With DFT (PBEsol), we obtain for 15R-ZnS [R3m] (-1.2% uniaxial strain along [11-20]) an a-axis length of 3.789 Å, a c-axis length of 46.58 Å, a mass per unit volume of 4.226 g/cm³, a mean distance to the closest neighbouring atom of 2.314 Å, a shortest bond length from S to its first coordination sphere of 2.314 Å and a largest S–ligand distance in the first coordination shell of 2.323 Å. Experimentally, unstrained ZnS (15R, R3m) has a = 3.82, c = 46.8 Å (hexagonal axes). Experimentally, unstrained ZnS (hexagonal, P63mc) has a density of 3980 kg/m³ (298 K).

Calculations on yttrium(III) oxide [P21/m] (+0.75% (010) biaxial strain) with r2SCAN meta-GGA yield an a-axis length of 9.170 Å, a length of lattice vector b of 3.370 Å, a c-axis length of 9.352 Å, a mass per unit volume of 5.411 g/cm³, a mean distance to the closest neighbouring atom of 2.259 Å and a shortest bond length from O to its first coordination sphere of 2.202 Å. In experiments on unstrained Y2O3 (cubic, Mn2O3 type, Ia-3), the density is 5.01 g/cm³ (X-ray cell dimensions).

With DFT (PBE), we obtain for a sheet of tungsten telluride an a-axis length of 3.557 Å, a mean distance to the closest neighbouring atom of 2.741 Å and a thickness between the outermost atoms of 3.631 Å.

Calculations on copper(II) oxide [P42/mmc] with DFT (PBE) yield an a-axis length of 2.958 Å, a c-axis length of 5.178 Å, a mass per unit volume of 5.829 g/cm³ and a mean distance to the closest neighbouring atom of 1.966 Å. As measured, CuO (tenorite, C2/c) has a density of 6.5 g/cm³ (mineral specific gravity).

With DFT (PBEsol), we obtain for CsRbPb2Cl6 [P4/mmm] an a-axis length of 5.607 Å, a c-axis length of 11.21 Å, a mass per unit volume of 3.983 g/cm³ and a mean distance to the closest neighbouring atom of 3.029 Å.

Calculations on CrNdCaO4 [C2/m] with PBE+U yield an a-axis length of 11.95 Å, a length of lattice vector b of 5.435 Å, a c-axis length of 5.600 Å and a lattice angle β of the conventional cell of 90.40 degrees.

With DFT (PBE), we obtain for simple cubic elemental bismuth [Pm-3m] an a-axis length of 3.278 Å, a mass per unit volume of 9.855 g/cm³ and a mean distance to the closest neighbouring atom of 3.278 Å. Experimentally, Bi (native bismuth, R-3m) has a density of 9.8 g/cm³.

Calculations on MgZnSe2 [R3m] (at 1.5 GPa) with DFT (PBEsol) yield an a-axis length of 4.048 Å, a c-axis length of 19.97 Å, a mass per unit volume of 4.352 g/cm³, a mean distance to the closest neighbouring atom of 2.454 Å, a shortest bond length from Se to its first coordination sphere of 2.423 Å and a largest Se–ligand distance in the first coordination shell of 2.553 Å.

Calculations on cubic SrTiO3 [Pm-3m] with DFT (PBE) yield an a-axis length of 3.938 Å, a mass per unit volume of 4.988 g/cm³ and a mean distance to the closest neighbouring atom of 2.132 Å. As measured, it has a = 3.905 Å (cubic perovskite, bulk) and a density of 5118 kg/m³ (single crystal).

Calculations on TaNb3VN5 [Cm] (-3.6% biaxial strain in the (001) plane) with r2SCAN meta-GGA yield an a-axis length of 7.320 Å, a length of lattice vector b of 2.814 Å, a c-axis length of 10.06 Å, a mass per unit volume of 9.717 g/cm³, a mean distance to the closest neighbouring atom of 2.113 Å and a shortest bond length from Nb to its first coordination sphere of 2.106 Å.

Calculations on ordered Mg0.2Zn0.8S [R3m] (+3% (0001) biaxial strain) with DFT-LDA yield an a-axis length of 3.900 Å, a c-axis length of 45.65 Å, a mass per unit volume of 3.697 g/cm³, a mean distance to the closest neighbouring atom of 2.320 Å, a shortest bond length from S to its first coordination sphere of 2.304 Å and a largest S–ligand distance in the first coordination shell of 2.431 Å.

With DFT (PBE), we obtain for m-zirconium oxide (-1.6% (100) biaxial strain) an a-axis length of 5.254 Å, a length of lattice vector b of 5.161 Å, a c-axis length of 5.294 Å, a mass per unit volume of 5.784 g/cm³, a mean distance to the closest neighbouring atom of 2.086 Å and a shortest bond length from Zr to its first coordination sphere of 2.052 Å. Experiment gives ZrO2 (P21/c) a = 5.151, b = 5.212, c = 5.317 Å (high-resolution neutron powder diffraction, on the paper's own axes). Experiment gives unstrained ZrO2 (monoclinic, P21/c) a density of 5.89 g/cm³ (298 K).

Calculations on ScNa3F2Cl4 [I4/mmm] with r2SCAN meta-GGA yield an a-axis length of 8.584 Å, a c-axis length of 8.087 Å, a mass per unit volume of 1.637 g/cm³ and a mean distance to the closest neighbouring atom of 2.347 Å.

Calculations on AlInSc2O6 [R3] (-1% (0001) biaxial strain) with DFT (PBE) yield an a-axis length of 5.215 Å, a c-axis length of 14.29 Å, a mass per unit volume of 4.851 g/cm³, a mean distance to the closest neighbouring atom of 1.986 Å, a shortest bond length from Al to its first coordination sphere of 1.907 Å and a largest Al–ligand distance in the first coordination shell of 1.997 Å.

Calculations on Al3As2Sb [Imm2] (+1.6% uniaxial strain along [100]) with DFT (PBEsol) yield an a-axis length of 4.200 Å, a length of lattice vector b of 12.39 Å, a c-axis length of 5.787 Å, a mass per unit volume of 3.889 g/cm³, a mean distance to the closest neighbouring atom of 2.494 Å and a shortest bond length from Sb to its first coordination sphere of 2.637 Å.

With DFT (PBE), we obtain for Mn2PI [Cm] an a-axis length of 6.683 Å, a length of lattice vector b of 3.830 Å, a c-axis length of 6.735 Å, a mass per unit volume of 5.438 g/cm³, a mean distance to the closest neighbouring atom of 2.530 Å and a lattice angle β of the conventional cell of 108.5 degrees.